{"compound": "Ba7Ir2O12", "space_group": "R32", "method": "DFT-r2SCAN", "V/N [A^3/atom]": 18}
{"compound": "KTh2Te2Se", "space_group": "P-3m1", "method": "DFT-PBEsol", "V/N [A^3/atom]": 32}
{"compound": "Sn₂SeI₂", "space_group": "R3̄m", "method": "rev-vdW-DF2", "V/N [A^3/atom]": 35}
{"compound": "SrZnSi", "space_group": "P6̄m2", "method": "DFT-r2SCAN", "V/N [A^3/atom]": 24}
{"compound": "ZrSiO", "space_group": "Cmcm", "method": "DFT-r2SCAN", "V/N [A^3/atom]": 14}
{"compound": "MgTi₂N₂", "space_group": "P4/nmm", "method": "DFT-r2SCAN", "V/N [A^3/atom]": 12}
{"compound": "PbNiO₂", "space_group": "Imma", "method": "DFT-r2SCAN", "V/N [A^3/atom]": 13}
{"compound": "hematite (Fe₂O₃)", "method": "DFT-PBEsol", "V/N [A^3/atom]": 10, "expt.": "volume = 10.04 Å³/atom (diffraction)"}
{"compound": "NaSr₂(SO₄)(SeO₄)(OH)", "space_group": "P3₁21", "method": "DFT-r2SCAN", "V/N [A^3/atom]": 13}
{"compound": "Ca₃YO₄", "space_group": "Pm3̄m", "method": "DFT-r2SCAN", "V/N [A^3/atom]": 14}
{"compound": "CeTi₁₄Sn₄TcO₄₀", "space_group": "P1", "method": "DFT-r2SCAN", "V/N [A^3/atom]": 11}
{"compound": "Sr3NiCu3", "space_group": "C2/m", "method": "DFT-r2SCAN", "V/N [A^3/atom]": 25}